formula; symmetry; system; method; atomic volume [Å^3/atom]; measured
ZnCaSeTe; R3m; -; GGA-PBEsol; 24.4; -
TaSiCSn; Pmm2; pressure: 10 GPa; r²SCAN; 15.8; -
Nb₂LiNaO₆; R3; uniaxial strain ε = -2.4% along [0001]; GGA-PBEsol; 11.2; -
Au₅Sr; P6/mmm; uniaxial strain ε = -1.5% along [0001]; GGA-PBE; 21.8; unstrained Au5Sr (P6/mmm): volume = 21.10 Å³/atom (diffraction)
SnGeSi2O8; Pm; +1.5% biaxial strain in the (001) plane; r2SCAN+D3(BJ)-ATM; 9.3; -
Li2CdZnF6; R3; +0.8% uniaxial strain along [11-20]; SevenNet-0 (machine-learned potential); 11.9; -
Ni₅Fe₂; Immm; -; GGA-PBE; 11.1; -
beta-quartz germanium(IV) oxide; P6₂22; -; GGA-PBE; 16.8; GeO2 (P42/mnm): volume = 9.23 Å³/atom (diffraction)
Ni₄Pt₄GeSi₇; Pm; ε_biax = -1.2% in the (001) plane; GGA-PBE; 13.8; -
PbTiO₃ (lead(II) titanate); I4/mcm; -; CHGNet 0.3.0 (machine-learned potential); 12.5; PbTiO3 (P4mm): volume = 12.62 Å³/atom (298 K, diffraction)
In₂Sc₂YN₅; P1; -; SevenNet-l3i5 (machine-learned potential); 12.8; -
Ru4Pt2NiAl7; P4mm; at 2 GPa; PET-MAD-S 1.6 (machine-learned potential); 13.2; -